First-principles data

Formula  Space group  System  Functional  Remark  Result  measured
FeRuSi4  P4/mmm  1 + 1 superlattice  DFT-PBEsol  -  average volume per atom 13.3 Å³/atom  -
Sr2MnZnO2SeS  P3m1  1 + 1 superlattice  PBEsol+DMFT  -  largest screened d-shell local moment in the paramagnetic phase 4.783 μ_B; max. instantaneous d moment 4.806 μ_B  -
aluminum boride (AlB₂)  P6/mmm, hexagonal  -  DFT-r2SCAN  -  density of states within about 0.4 eV of the Fermi energy 0.116 states/eV per atom  -
Zr-Sn-Pt compound Zr₂SnPt  Amm2, orthorhombic  1 + 1 superlattice  MACE-MPA-0 (machine-learned potential)  -  VRH shear modulus G 40.45 GPa; polycrystalline Young's modulus (Hill) 108.5 GPa; maximum zone-centre vibrational frequency of the computational cell 202.0 cm⁻¹; Poisson's ratio from the Hill-averaged bulk and shear moduli 0.341; polycrystalline longitudinal elastic wave velocity v_l 4.175 km/s; transverse elastic wave velocity in the polycrystal 2.051 km/s  -
potassium sodium indium arsenide (KNaIn₂As₂)  P2₁/m, monoclinic  2 + 2 superlattice  DFT-HSE06  -  average distance from Na to its 4 nearest neighbors 3.078 Å; average distance from K to its 4 nearest neighbors 3.360 Å  -
Eu₂GeSiZn₂  P6̄m2, hexagonal  1 + 1 superlattice  DFT-r2SCAN  -  magnetic moment 2.34 μ_B/atom  -
hafnium manganese phosphide (HfMn₂P₂)  I4/mmm, tetragonal  -  vdW-DF-cx  -  calculated energy band gap 0.00 eV  -
Cu2CdGeSe2S2  Fmm2  1 + 1 superlattice  DFT-PBEsol  -  average volume per atom 21.0 Å³/atom  -
magnesium cadmium telluride (MgCdTe₂)  P4/mmm, tetragonal  1 + 1 superlattice  r²SCAN-L  -  average volume per atom 27.3 Å³/atom  -
Zr3Ti3CN2  P31m  1 + 1 superlattice  MACE-MPA-0 (machine-learned potential)  -  VRH shear modulus G 56.35 GPa; polycrystalline Young's modulus (Hill) 149.1 GPa; maximum zone-centre vibrational frequency of the computational cell 479.1 cm⁻¹; Poisson's ratio from the Hill-averaged bulk and shear moduli 0.323; polycrystalline longitudinal elastic wave velocity v_l 6.107 km/s; transverse elastic wave velocity in the polycrystal 3.124 km/s  -
beta-CCuNS  R3m, rhombohedral  -  DFT-r2SCAN  -  ΔE_f 0.10 eV/atom  -
nickel boride (Ni₂B)  P6₃/mmc, hexagonal  -  DFT-PBEsol  -  density of states within about 0.4 eV of the Fermi energy 0.599 states/eV per atom  -
Ti2PSe2  -  sheet, two layers, parallel, Se over Ti  r²SCAN+D3(BJ)  -  density of states within about 0.2 eV of the Fermi energy 0.385 states/eV per atom; interlayer binding energy of the bilayer 0.455 J/m^2  -
Ag-Ru-Rh-Co compound AgRuRh₂Co₂  Pm, monoclinic  2 + 2 superlattice  PET-OMat-S (machine-learned potential)  -  ΔE_f 0.21 eV/atom  -
AsPTa  Cm, monoclinic  -  r²SCAN+SOC  -  ΔE_f -0.63 eV/atom  -
Fe-Ni-Co-Al compound FeNiCo₆Al₄  Pmmm, orthorhombic  1 + 1 superlattice  DFT-r2SCAN  doubtful: it includes the strain energy of another functional's geometry  ΔE_f -0.37 eV/atom  -
Zr-Ti-Ir-Cu compound ZrTiIr₄Cu₂  P4/mmm, tetragonal  1 + 1 superlattice  DFT-r2SCAN  -  ΔE_f -0.59 eV/atom  -
HfZrB  P2/c  2 + 2 superlattice  MACE-MPA-0 (machine-learned potential)  -  VRH shear modulus G 63.35 GPa; polycrystalline Young's modulus (Hill) 163.7 GPa; Poisson's ratio from the Hill-averaged bulk and shear moduli 0.292; polycrystalline longitudinal elastic wave velocity v_l 4.802 km/s; transverse elastic wave velocity in the polycrystal 2.604 km/s; Debye temperature (elastic) 339.0 K  -
Ta-Co-Mo compound TaCoMo  Imma, orthorhombic  1 + 1 superlattice  EAM (force field)  -  average volume per atom 15.4 Å³/atom  -
C₃Hf₄N₃Y₂  P2/c, monoclinic  2 + 2 superlattice  DFT-HSE06  -  density of states within about 0.4 eV of the Fermi energy 0.113 states/eV per atom  -
Ta-V-W compound Ta₄VW  Pmmm, orthorhombic  2 + 2 superlattice  DFT-PBEsol  -  density of states within about 0.4 eV of the Fermi energy 1.210 states/eV per atom  -
hafnium titanium chloride (HfTiCl₆)  P3̄1m, trigonal  -  DFT (LDA)  -  density of states within about 0.4 eV of the Fermi energy 0.524 states/eV per atom  -
ruthenium antimonide (RuSb)  Pnma, orthorhombic  -  DFT-r2SCAN  -  average volume per atom 18.5 Å³/atom  volume 18.15 Å³/atom (diffraction)
chromium tin germanide (Cr₆SnGe)  P3̄m1, trigonal  2 + 2 superlattice  PET-OMat-S (machine-learned potential)  -  average volume per atom 13.3 Å³/atom  -